crystal & space group & case & method & result & experiment \\
\hline
orthorhombic K$_{2}$Te$_{5}$ & Cmcm, #63 & - & r²SCAN+rVV10 & density 4.63 g/cm³; cohesive energy 2.67 eV/atom & - \\
monoclinic Fe$_{2}$Se$_{3}$ & Cc, #9 & - & BEEF-vdW & density 4.65 g/cm³ & - \\
monoclinic Rb$_{4}$PdC$_{16}$Cl$_{6}$ & Cm, #8 & - & r²SCAN+rVV10 & magnetic moment 0.00 μB per atom & - \\
BiSeI & P4/nmm & - & vdW-DF3-opt2 & volume 31.6 Å³ per atom & BiSeI (Pnma): volume 32.34 Å³/atom (293 K, diffraction) \\
triclinic S$_{3}$O$_{4}$Cl$_{4}$ & P1, #1 & - & rev-vdW-DF2 & formation energy -0.69 eV per atom & - \\
KCo2Sb2 & I4/mmm & - & r²SCAN & formation energy -0.02 eV per atom & - \\
monoclinic MoSeCl$_{3}$ & C2/c, #15 & - & GGA-PBE & magnetic moment 0.00 μB per atom & - \\
hexagonal Mn$_{5}$Ge$_{3}$N & P6$_{3}$/mcm, #193 & - & r²SCAN & density 7.13 g/cm³; energy above competing phases 62 meV/atom; cohesive energy 3.85 eV/atom; states at Fermi level 0.37 per eV per atom & - \\
orthorhombic Ba$_{4}$Fe$_{4}$O$_{9}$ & Fmmm, #69 & - & r²SCAN+U & formation energy -2.29 eV per atom & - \\
tetragonal Li$_{2}$SrAs$_{2}$ & I4/mmm, #139 & - & r²SCAN+rVV10 & volume 20.2 Å³ per atom & - \\
cubic PbTiO3 & Pm-3m & (100) surface & r²SCAN & surface energy 0.76 J/m² & - \\
orthorhombic CsAg$_{2}$F$_{5}$ & Cmmm, #65 & - & r²SCAN & density 5.41 g/cm³; energy above competing phases 24 meV/atom; cohesive energy 3.13 eV/atom & - \\
trigonal CeGaI & P$\bar{3}$m1, #164 & - & r²SCAN+rVV10 & largest atomic moment 1.06 μB; magnetisation 0.00 T; lead of parallel spins over the best other order -7 meV per magnetic atom & - \\
RbOH·2H2O & P4mm & - & GGA-PBEsol & theoretical least direct gap 4.75 eV & - \\
orthorhombic NaFeF$_{3}$ & Cmcm, #63 & - & r²SCAN+U & density 3.85 g/cm³; energy above competing phases 5 meV/atom & - \\
Cs2ThBi2 & Ibam & - & r²SCAN+rVV10 & magnetic moment 0.00 μB per atom & - \\